How well do first-principles methods describe Li3(TeO3)(OH) (P21/m)?

Volume: calculated: r²SCAN+rVV10 11.32 Å³/atom | lab: 11.85 Å³/atom (293 K, diffraction)